| compound | space group | system | experimental value | functional | remark | result |
|---|---|---|---|---|---|---|
| monoclinic MgMn2Cl6 | #12 | neutral magnesium vacancy defect, 36-atom host supercell, chemical potentials taken from the elemental phases | - | DFT (r2SCAN) | not the ground state; doubtful: it includes the strain energy of another functional's geometry | defect formation enthalpy ΔHf 5.88 eV |
| CuCr2Se4 | I41/amd | - | CuCr2Se4 (Fd-3m): ordered moment = 2.81 μB (for Cr, neutron diffraction) | hybrid DFT (HSE06) | - | highest spin moment of any atom 3.164 μ_B |